Computed values

crystal	symmetry	case	theory	remark	result	measured
orthorhombic CuGeTe	Pmn21, No. 31	-	PET-MAD-S 1.6 (machine-learned potential)	-	shear modulus (Hill average) 21.03 GPa; Young's modulus (Hill average) 57.35 GPa; Poisson's ratio (Hill average) 0.363; longitudinal speed of sound in a polycrystal 3.772 km/s; transverse speed of sound in a polycrystal 1.747 km/s; elastic Debye temperature 211.7 K	-
LaCuOSe	P4/nmm	on the lattice of LaCuOTe	HSE06	-	computed smallest direct gap 2.076 eV	unstrained LaCuOSe (P4/nmm): band gap = 2.82 eV
rhombohedral Be3CdSe3Te	R3m, No. 160	-	r2SCAN	-	electron effective mass 0.29 electron masses	-
trigonal NiRu3Mo2	P3m1, No. 156	shear strain of +2.25% between the [11-20] and [1-100] directions	LDA	-	density of states within about 0.2 eV of the Fermi level 1.059 states/eV per atom; energy relative to the unstrained cell 1.995 meV/atom; shear stress 2.305 GPa	-
tetragonal Ga2AgNaTe4	I-4, No. 82	-	r2SCAN	-	computed band gap 1.19 eV	-
tetragonal Ga6PdCa	P4/mmm, No. 123	-	MACE-MPA-0 (machine-learned potential)	-	elastic constant C44 24.09 GPa; Poisson's ratio (Hill average) 0.330; longitudinal speed of sound in a polycrystal 3.821 km/s; transverse speed of sound in a polycrystal 1.923 km/s; elastic Debye temperature 237.7 K	-
trigonal CaCsSbCl6	P312, No. 149	-	r2SCAN	-	lattice constant a 7.069 Å; lattice constant c 7.680 Å; density 2.535 g/cm³; mean distance to the nearest neighbour 2.771 Å	-
rhombohedral SnZnSc2O6	R3, No. 146	-2% axial strain in the [0001] direction	PBEsol	-	volume 11.4 Å³ per atom	-
cubic Ca3MgO4	P-43m, No. 215	-	HISS	-	computed smallest direct gap 5.239 eV	-
tetragonal In2AgAsS2	I-4m2, No. 119	at 4 gigapascals	PBEsol	-	lowest optical phonon at the zone centre (negative if imaginary) 24.38 cm⁻¹	-
tetragonal Cd3AuCa	I4mm, No. 107	-	HSE06	-	lowest optical phonon at the zone centre (negative if imaginary) 59.29 cm⁻¹	-
orthorhombic TiS	Cmcm, No. 63	-	r2SCAN	-	volume 14.8 Å³ per atom	TiS (R-3m): volume = 14.86 Å³/atom (diffraction)
BC8 Si	-	shear strain of +3.6% between the [001] and [110] directions	HSE06	-	computed band gap 0.16 eV	unstrained Si (Ia-3): band gap = 0.03 eV (far-infrared transmission)
tetragonal SnCaAg2S4	I-42m, No. 121	-	r2SCAN	doubtful	hole mass (harmonic mean over directions) 0.785 m_e	-
orthorhombic AuPtRhMn	Pmmm, No. 47	-	PBEsol+DMFT	-	largest lasting moment of a d shell in the paramagnet 3.953 μB; largest instantaneous moment of a d shell 4.057 μB	-
NaBiF6	R-3	-	LDA	-	volume 14.0 Å³ per atom	volume = 16.36 Å³/atom (diffraction)